Simulation summary

Crystal	Space group	System	Theory	Remark	Result	experiment
rhombohedral Cs2Li2Ge4Ta2O15	R32	-	DFT-r2SCAN	-	G 31 GPa; Young's modulus 80 GPa	-
orthorhombic ordered Ga0.5Al1.5O3	Imma	-	DFT-HSE06	-	calculated Eg^dir 5.71 eV; density ρ 4.30 g cm⁻³; signed distance to the hull of all other phases (positive above) 23 meV/atom	Ga0.5Al1.5O3 (alloy, R-3c): band gap = 7.88 eV (film, XPS energy-loss onset)
monoclinic Nb4RbO10	P21/c	-	DFT-r2SCAN	-	V/N 17.0 Å^3/atom	-
rhombohedral Pt3Re(0001) surface	R-3m	slab: large	RPBE	-	ΔE_O (RPBE) 1.95 eV; RPBE-calculated adsorption energy E_ads for OH 0.74 eV; RPBE adsorption energy difference ΔE_O − ΔE_OH 1.21 eV	-
monoclinic SnGa2ZnAs2P2	C2	-	r2SCAN+rVV10	-	static relative permittivity εr screening a point charge 13.1	-
Na3AlO2(O2)	Imma	(211) surface	DFT-r2SCAN	perhaps lowered by a distortion	specific surface energy 0.41 J m-2	-
hexagonal Hf2AsTe	P63/mmc	-	DFT-r2SCAN	-	density ρ 10.56 g cm⁻³; signed distance to the hull of all other phases (positive above) 89 meV/atom; cohesive energy (E_coh) 5.39 eV/atom; D(EF) 0.38 per eV per atom	-
tetragonal Pd8W(301) surface	I4/mmm	-	DFT-r2SCAN	-	specific surface energy 1.72 J m-2	-
Ta2MoC3	P63/mmc	-	DFT-r2SCAN	-	bulk modulus K 343 GPa	-
rhombohedral Sn8In32PbS31	R3	-	DFT-r2SCAN	-	magnetic moment per atom 0.00 μB per atom	-
tetragonal ordered Sn0.5Si0.5Se2	I-4	-	r2SCAN+rVV10	-	magnetic moment per atom 0.00 μB per atom	-
rhombohedral Nb2HfC2	R-3m	-	DFT-r2SCAN	-	density ρ 9.58 g cm⁻³; signed distance to the hull of all other phases (positive above) 8 meV/atom; cohesive energy (E_coh) 7.67 eV/atom; D(EF) 0.22 per eV per atom	-
trigonal Rh6TlNa11F36	P3	-	DFT-r2SCAN	the magnetic order is undecided	magnetic moment per atom 0.04 μB per atom	-
rhombohedral MgIn2TiB4O12	R-3	-	DFT-HSE06	-	V/N 9.8 Å^3/atom	-
orthorhombic ZnLi2GeS4	Pmn21	-	DFT-HSE06	-	calculated Eg^dir 3.44 eV; calculated SOC-corrected band gap 3.43 eV; density ρ 2.91 g cm⁻³; signed distance to the hull of all other phases (positive above) 9 meV/atom	ZnLi2GeS4 (α, orthorhombic): density = 2.922 g/cm³ (calculated from X-ray cell); ZnLi2GeS4 (β, monoclinic, Pc): band gap = 3.49 eV
Rb3TaTe4	Pnma	-	r2SCAN+rVV10	-	V/N 41.6 Å^3/atom	-